First-principles data

[PBE+D3(BJ)] Sb₂SSeI₂ (space group Pmn2₁), Si at the Sb position (SiSb) (3-fold site), 1 in every 8 substituted: a-axis length = 4.039 Å, b-axis length = 8.564 Å, unit-cell parameter c = 10.28 Å, ⟨dNN⟩ (dopant site, 3-fold coordination) = 2.288 Å, relative change in mean atomic volume = -0.611 %
[DFT (r2SCAN)] CoAgAl2 (space group P4/mmm), Zn substituting for Al, 1 in 16: a-axis length = 2.877 Å, unit-cell parameter c = 6.653 Å, ⟨dNN⟩ (dopant site, 4-fold coordination) = 2.508 Å, relative change in mean atomic volume = -0.173 %
[DFT-PBEsol] hafnium monocarbide (space group I4/mmm), S at the C position (SC), (001)-oriented, in-plane biaxial strain of +1%, 1 of 16 sites doped: a-axis length = 3.289 Å, unit-cell parameter c = 4.637 Å, ⟨dNN⟩ (dopant site, 6-fold coordination) = 2.448 Å, relative change in mean atomic volume = 1.092 %
[DFT-PBEsol] NbTa₃TiC₅ (space group R3m): a-axis length = 3.126 Å, unit-cell parameter c = 38.23 Å
[DFT-PBE] Zr₆CN₃ (space group R3), S at the N position (SN) (site 1 of 3), 1 in every 9 substituted: a-axis length = 5.733 Å, unit-cell parameter c = 15.98 Å, ⟨dNN⟩ (dopant site, 6-fold coordination) = 2.477 Å, relative change in mean atomic volume = 2.753 %
[PBE+D3(BJ)] demicheleite-(I) (bismuth sulfide iodide): a-axis length = 8.454 Å, b-axis length = 4.159 Å, unit-cell parameter c = 10.17 Å; vs expt.: a = 8.513, b = 4.176, c = 10.262 Å (powder X-ray diffraction, on the paper's own axes)
[DFT-PBEsol] MoHfN₂ (space group P-6m2): a-axis length = 2.978 Å, unit-cell parameter c = 5.500 Å, mass density = 11.89 g/cc, mean nearest-neighbour distance = 2.181 Å, smallest interatomic separation = 2.160 Å
[DFT-PBEsol] RuNiSi2 (space group P4/mmm): a-axis length = 2.909 Å, unit-cell parameter c = 5.514 Å, mass density = 7.685 g/cc, mean nearest-neighbour distance = 2.454 Å, smallest interatomic separation = 2.431 Å
[rVV10] GeAs₅Te₉ (space group Cm), intermediate defect pair: a-axis length = 14.56 Å, b-axis length = 12.35 Å, unit-cell parameter c = 10.20 Å, shortest Ge···Ge pair distance d_min = 4.617 Å
[DFT-PBE] InAl3P4 (space group P3m1): a-axis length = 3.963 Å, unit-cell parameter c = 13.04 Å, mass density = 2.993 g/cc, mean nearest-neighbour distance = 2.406 Å, smallest interatomic separation = 2.379 Å
[DFT-PBEsol] Y₂PCl₃ (space group P4/mmm): a-axis length = 5.471 Å, unit-cell parameter c = 5.230 Å, mass density = 3.342 g/cc, mean nearest-neighbour distance = 2.655 Å, average distance d_avg from Cl to the 2 nearest atoms = 2.655 Å
[DFT-PBEsol] VAlC₂ (space group P6₃mc): a-axis length = 3.289 Å, unit-cell parameter c = 9.818 Å
[DFT-PBE] RuRe (space group P-3m1): a-axis length = 2.749 Å, unit-cell parameter c = 8.777 Å, mass density = 16.61 g/cc, mean nearest-neighbour distance = 2.669 Å, smallest interatomic separation = 2.669 Å
[PBE+D3(BJ)] W₄S₅Te₃ (space group P3m1): a-axis length = 3.269 Å, unit-cell parameter c = 25.47 Å
[DFT-PBEsol] In4As3P (space group P-43m): a-axis length = 6.039 Å
[DFT-PBEsol] Be₂K₂AsP (space group P-6m2): a-axis length = 3.797 Å, unit-cell parameter c = 10.26 Å
[DFT-PBE] cubic boron phosphide, Ge at the P position (GeP), 1 in every 27 substituted: a-axis length = 4.556 Å, ⟨dNN⟩ (dopant site, 4-fold coordination) = 2.059 Å, relative change in mean atomic volume = 0.613 %
[DFT-PBE] Sn₃Se₂S₄, Al at the Sn position (AlSn) (site 1 of 2) in a sheet, 1 in every 12 substituted: a-axis length = 6.429 Å, b-axis length = 11.23 Å, thickness d from the bottommost to the topmost atom = 3.294 Å, ⟨dNN⟩ (dopant site, 6-fold coordination) = 2.522 Å, change in the in-plane area per atom = -1.542 %
[DFT-PBE] pyrite-type SnO2 (space group Pa-3): a-axis length = 5.170 Å
[DFT-PBE] BiSbSeTe₂, As at the Te position (AsTe) (site 2 of 4) in a sheet, 1 in every 8 substituted: a-axis length = 4.245 Å, b-axis length = 7.382 Å, thickness d from the bottommost to the topmost atom = 7.441 Å, ⟨dNN⟩ (dopant site, 6-fold coordination) = 3.044 Å, change in the in-plane area per atom = -1.139 %
[DFT-PBE] NbTi₂Zr₂N₅ (space group C2/m): a-axis length = 10.42 Å, b-axis length = 3.129 Å, unit-cell parameter c = 7.663 Å, mass density = 6.720 g/cc, mean nearest-neighbour distance = 2.142 Å, interaxial angle β in the conventional cell = 119.3 °
[DFT-PBE] Ga₅In₂P₅As₂ (space group R3m): a-axis length = 4.033 Å, unit-cell parameter c = 69.31 Å
[DFT-PBEsol] CuLaSi (space group P6₃/mmc), Ge at the Si position (GeSi), 1 in every 8 substituted: a-axis length = 4.209 Å, unit-cell parameter c = 8.129 Å, ⟨dNN⟩ (dopant site, 3-fold coordination) = 2.475 Å, relative change in mean atomic volume = 0.312 %
[DFT-PBEsol] GaInPAs (space group P3m1): a-axis length = 4.064 Å, unit-cell parameter c = 13.44 Å